| compound | symmetry | measured | theory | result |
|---|---|---|---|---|
| Sr5Sb4 | Cmce | - | r²SCAN+rVV10 | me* along c 0.52 m0; conduction-band effective mass along b 0.71 m0; electron m* (∥ a) 6.9 m0 |
| ZrSe2S | P21/m | - | r²SCAN+rVV10 | C11 89.9 GPa; C12 21.9 GPa; C13 12.5 GPa; C22 134 GPa; C23 15.0 GPa; C33 45.8 GPa |
| Nb3V4Sn2 | P-3m1 | - | DFT-r2SCAN | average Nb Bader charge 0.07 e; average V Bader charge 0.40 e; average Sn Bader charge -0.92 e |
| CaSnSe2 | P4/nmm | - | r²SCAN+rVV10 | average Bader volume of Ca 14.0 Å^3; average Bader volume of Sn 23.4 Å^3; average Bader volume of Se 34.3 Å^3 |
| Ti2Pt3Cu4 | C2/m | - | DFT-r2SCAN | imaginary part of the dielectric constant due to interband transitions at 0.5 eV 38; imaginary part of the dielectric constant due to interband transitions at 0.75 eV 30; imaginary part of the dielectric constant due to interband transitions at 1 eV 25; imaginary part of the dielectric constant due to interband transitions at 1.25 eV 23; imaginary part of the dielectric constant due to interband transitions at 1.5 eV 24; imaginary part of the dielectric constant due to interband transitions at 2 eV 32 |
| C17H20N2 | P21 | - | r²SCAN+rVV10 | energy offset between the first and second valence bands 0.00 eV |
| La8Sb3PTe4 | R-3m | - | r²SCAN+rVV10 | imaginary part of the dielectric constant due to interband transitions at 0.5 eV 11; imaginary part of the dielectric constant due to interband transitions at 0.75 eV 4.7; imaginary part of the dielectric constant due to interband transitions at 1 eV 2.0; imaginary part of the dielectric constant due to interband transitions at 1.25 eV 1.1; imaginary part of the dielectric constant due to interband transitions at 1.5 eV 1.0; imaginary part of the dielectric constant due to interband transitions at 2 eV 4.5 |
| Cs2CdZnF6 | Fm-3m | - | DFT-r2SCAN | conduction-band effective mass 0.44 m0 |
| La2OSBr2 | Pmc21 | - | DFT-HSE06 | theoretical VBM–CBM gap 3.6 eV |
| MnWO4 | I-4m2 | MnWO4 (P2/c): ordered moment = 4.6 μB (for Mn, at a low temperature, by neutron powder diffraction, on a polycrystal) | DFT-HSE06 | maximum absolute site-projected moment within Mn spheres 4.16 Bohr magnetons |
| Na8Ga2O7 | P21/c | - | DFT-HSE06 | theoretical VBM–CBM gap 4.0 eV |
| La3Al2VO9 | C2/m | - | r²SCAN+U | DOS effective mass md* of the conduction band 3.9 m0; effective conduction band density of states (300 K) 1.9e+20 per cm³; energy offset of the next same-spin conduction band 0.51 eV; effective hole mass 14 m0; effective hole mass for density of states calculations 12 m0; 300 K effective density of valence-band states NV 9.9e+20 per cm³ |
| GeP | R-3m | - | r²SCAN+rVV10 | Drude plasma energy ħΩ_p 0.74 eV; Fermi velocity vF (rms) 3.70 ×10⁵ m/s; ρ0 × λ 344 ×10⁻¹⁶ Ω m²; smallest intraband plasma frequency 0.61 eV; largest intraband plasma frequency 0.95 eV; product of resistivity and electron mean free path along the most favourable axis 231 ×10⁻¹⁶ Ω m² |
| Hf2Ni | C2/m | - | DFT-r2SCAN | resistivity–mean free path product along the worst axis 20.1 ×10⁻¹⁶ Ω m² |
| Na2TiO3 | C2/c | - | DFT-r2SCAN | Ti NQCC (absolute value) 17.9 MHz; max. NQR freq. (Ti) 3.84 MHz |
| CaIr3B2 | P6/mmm | - | DFT-r2SCAN | first-neighbor distance r(Ir–B) 2.18 Å; dNN(Ca–Ca) 2.92 Å |